Computed values

Q: What does r²SCAN+D3(BJ)-ATM give for IrWO5 [Amm2] (remark: doubtful: it includes the strain energy of another functional's geometry)?
A: The formation energy is -1.50 eV per atom.

Task: estimate the DFT-LDA result for B20 MnSi (-0.8% uniaxial strain parallel to [111]).
Answer: volume 10.9 Å³ per atom
When unstrained MnSi (P213) is measured, the volume is 11.84 Å³/atom (diffraction).

Q: What does GGA-PBE give for BiInO2 [P6_3/mmc, No. 194]?
A: The volume is 19.7 Å³ per atom.

Task: estimate the SCAN result for Ba3ZrTi2O9 [P4mm] (-1% biaxial strain in the (001) plane).
Answer: energy relative to the unstrained cell 2.408 meV/atom and mean in-plane stress, positive in tension -2.911 GPa

Task: estimate the GGA-PBEsol result for BiAgO2 [P4mm, No. 99] (using the AuBiO2 cell parameters).
Answer: theoretical band gap 0.00 eV

Q: What does GGA-PBE give for GaAlN2 [R-3m]?
A: The static dielectric constant is 34.5.

Q: What does PET-MAD-S 1.6 (machine-learned potential) give for TiNbCuAl5 [P4/mmm]?
A: The elastic constant C44 is 87.25 GPa, the Poisson's ratio (Hill average) is 0.200, the longitudinal speed of sound in a polycrystal is 7.079 km/s, the transverse speed of sound in a polycrystal is 4.336 km/s and the elastic Debye temperature is 573.6 K.

Task: estimate the MACE-MPA-0 (machine-learned potential) result for Ni3CoSiGe3 [Pm, No. 6].
Answer: formation energy -0.35 eV per atom